First-principles data

Experiment gives YbCu (Pnma) a volume of 23.21 Å³/atom (diffraction). With DFT (r2SCAN), we obtain for YbCu [Cmcm, orthorhombic] a cell volume per atom of 21.5 Å³ per atom.
With DFT (r2SCAN), we obtain for K2PtF6 [P-3m1, trigonal] a total magnetic moment per atom of 0.00 μ_B/atom.
Calculations on Ti2AlC MAX phase [P63/mmc, hexagonal] with PBEsol, at 300 K with vibrations yield a PBEsol volume at 300 K including vibrational effects of 13.75 Å³ per atom.
Calculations on zircon-type LuPO4 [I41/amd, tetragonal] with DFT (r2SCAN) yield a high-frequency dielectric constant of 3.17, a minimum optical phonon frequency at q = 0 of 120 cm-1, a maximum zone-center phonon frequency with LO-TO splitting of 1193 cm-1 and a mean infrared-active phonon frequency of 243 cm-1.
Experimentally, ScIr2 (C15, Fd-3m) has a band gap of 0 eV (a metal, no gap). Calculations on ScIr2 [I-42d, tetragonal] with DFT (r2SCAN) yield a calculated Eg of 0.00 eV.
Calculations on YAgMgS3 [P3m1] with DFT-PBEsol yield a volumetric mass density of 3.92 g/cm^3.
Calculations on Li2NiFeO4 [P2/m, monoclinic] with r2SCAN+U yield a volumetric mass density of 4.55 g/cm^3, a ΔE vs. competing phases of 37 meV/atom and a DOS at EF of 0.25 per eV per atom.
With isotropic Eliashberg theory in PBEsol, we obtain for ThRhGe3 [I4mm] a superconducting Tc within the isotropic approximation to Eliashberg theory of 0.0 K.
With r2SCAN+rVV10, we obtain for Bi4OI [P-3m1, trigonal] a formation energy of -0.44 eV atom⁻¹.
Calculations on BiN [Fm-3m] with DFT (r2SCAN) yield a volumetric mass density of 11.00 g/cm^3 and a DOS at EF of 0.019 per eV per atom.
Calculations on Ba2PaS6 [I-4m2, tetragonal] with DFT (r2SCAN) yield a calculated Eg of 0.00 eV.
With r2SCAN+rVV10, we obtain for Tl2NiSe2 [Pbam, orthorhombic] a formation energy of -0.39 eV atom⁻¹.
With DFT (r2SCAN), we obtain for LiCN [Pnma] a high-frequency dielectric constant of 1.94, a minimum optical phonon frequency at q = 0 of 56 cm-1, a maximum zone-center phonon frequency with LO-TO splitting of 2174 cm-1 and a mean infrared-active phonon frequency of 315 cm-1.
Calculations on LaPdSn [Imm2, orthorhombic] with a learned potential, quasi-harmonic to first order, on a structure that the potential relaxed and DFT didn't yield an αL (directional avg., 300 K, ML potential) of 11.3 ppm/K, a mean αL (ML potential, 300–1000 K) of 11.5 ppm/K, a thermodynamic Grüneisen parameter at 300 K computed with a machine-learned interatomic potential of 1.71, a thermal pressure coefficient at 300 K from a machine-learning potential of 2.88 MPa/K, an αa(300 K) from a machine-learned interatomic potential of 10.9 ppm/K and an αb (300 K, MLIP) of 13.9 ppm/K.
With r2SCAN+rVV10, we obtain for SnPBr [P3m1] a calculated Kane energy at the minimum direct band gap of 7.00 eV and a calculated absorption onset relative to the band gap of 0.04 eV.
Calculations on CsZnBO3 [P213] with hybrid DFT (HSE06) yield a calculated Eg of 4.39 eV.